As measured, unstrained Al2O3 (α, R-3c) has a band gap of 8.7 eV (single crystal). Calculations on theta-Al2O3 (C2/m) (-1% biaxial strain in the (001) plane) with hybrid DFT (HSE06) yield a theoretical direct band gap of 7.043 eV.
With MACE-MPA-0 (machine-learned potential), we obtain for the Ta-Ir-Rh-In compound TaIrRhIn (I-4m2) a volume per atom of 16.3 A^3/atom.
Calculations on Ta2AuSi (P4/mmm) with DFT (PBEsol) yield a volume per atom of 15.9 A^3/atom.
Measurements on AgCl (Fm-3m) find a volume of 21.33 Å³/atom (diffraction). Calculations on B1 silver chloride with GFN1-xTB (tight binding) yield a volume per atom of 21.7 A^3/atom.